Computed values

Compound; Space group; Case; Functional; Remark; Result; expt.
CV2; Pbcn; (001) surface, 7.5 Å film; hybrid DFT (HSE06); -; calculated E_gap 0.00 eV; bulk VC0.5 (alloy, orthorhombic, Pbcn): band gap = 0 eV (a metal, no gap)
Zn3S2Se; P31m; (10-10) surface, 5.8 Å film; DFT-PBEsol; -; surface energy γ 0.45 J/m²; -
triclinic Pt6Cu8SnPb; No. 2; -; HISS; -; calculated E_gap 0.00 eV; -
tetragonal Cu2HgSiSe4; No. 121; neutral Vac_Hg defect, periodic cell with 32 atoms; DFT (r2SCAN); -; "average displacement of first-nearest-neighbor atoms away from the defect site -0.228 Å; max. displacement of host atoms 0.242 Å"; -
triclinic Na4Li4HfSnO8; No. 2; -; DFT-PBEsol; doubtful: it relaxed to a cell whose proportions differ from the given one's by over 8%; volume per atom 11.9 Å³ per atom; -
cubic Pd2ZnIn; No. 225; (110) facet, thickness t = 8.9 Å; hybrid DFT (HSE06); -; WF 4.66 eV; -
Mg2Ag2In; -; (100) film, about 8 Å thick (on the ordered crystal's own axes), with Hg for the outermost Ag; HISS; doubtful; mean density of states in a window of roughly ±0.2 eV centred on EF 0.305 states/eV per atom; -
tetragonal TaIrCoAl; No. 99; neutral Co_Ta defect, periodic cell with 32 atoms; vdW-DF-cx; -; mean density of states in a window of roughly ±0.4 eV centred on EF 0.634 states/eV per atom; -
rhombohedral Mg2Hf2Pt3; No. 166; -; hybrid DFT (HSE06); -; mean density of states in a window of roughly ±0.2 eV centred on EF 0.312 states/eV per atom; -
rhombohedral Ga8PAs7; No. 146; -; DFT-PBEsol; -; "a-axis length 9.742 Å; c lattice constant 11.95 Å"; -
rhombohedral Rb3LaCl6; No. 148; Se_Cl defect, substitution level 1/18; AM05; -; "calculated largest energy gap near the Fermi level 2.785 eV; calculated electronic gap between occupied and empty levels 0.356 eV"; -
PbGe2Br6; -; two-dimensional (2D) nanosheet; DFT (LDA); -; IP 6.74 eV; -
SrPdSn; P-62m; -; DFT (r2SCAN); -; ΔEf -0.76 eV/atom; -
tetragonal NaGaSe2; No. 122; -; evGW0@r2SCAN; -; calculated E_gap 3.47 eV; -
rhombohedral Ga2AlBAs4; No. 160; (11-20) facet, thickness t = 7.7 Å; hybrid DFT (HSE06); -; IP 5.50 eV; -
GdNbO4; C2/c; Pt substituting for Nb, 1 in 4; HISS; doubtful; calculated largest energy gap near the Fermi level 2.093 eV; undoped GdNbO4 (monoclinic fergusonite, C2/c): band gap = 4.93 eV (powder, UV-vis diffuse reflectance)
Cu2HgGeSe2Te2; Fmm2; (110) surface, 11.9 Å film; HSE12; -; IP 5.10 eV; -
Mg5BeS3Te3; Cm; -; DFT (r2SCAN); -; "hole eff. mass (directional harmonic avg.) 0.646 m_e; median of the energy distribution of optical transitions 6.207 eV"; -
trigonal Ce2N2Se; No. 164; (10-11) facet, thickness t = 15.1 Å; DFT-PBEsol; -; IP 2.77 eV; -
trigonal Ni4Co8PdPt3; No. 156; -; HSE12s; -; calculated E_gap 0.00 eV; -
Cs2Ga2As2O; -; (110)-cut slab, ≈8-Å-thick layer with the outermost Cs substituted by K, indices in the ordered crystal's lattice basis; DFT-PBEsol; -; IP 3.48 eV; -
Ti2V4W3; P-3m1; (0001) surface, 8.0 Å film; DFT-PBEsol; -; WF 4.30 eV; -
tetragonal SnGe4; No. 88; (101) facet, 9.9 Å thick hydrogen-passivated film; rMS-RPBEl; doubtful: it includes the strain energy of another functional's geometry; surface energy referenced to the bulk and molecular H2 0.409 J/m²; -
CoTeI; -; neutral Vac_Co defect in a sheet, periodic cell with 36 atoms; DFT (r2SCAN); doubtful; electron affinity (EA) 4.75 eV; -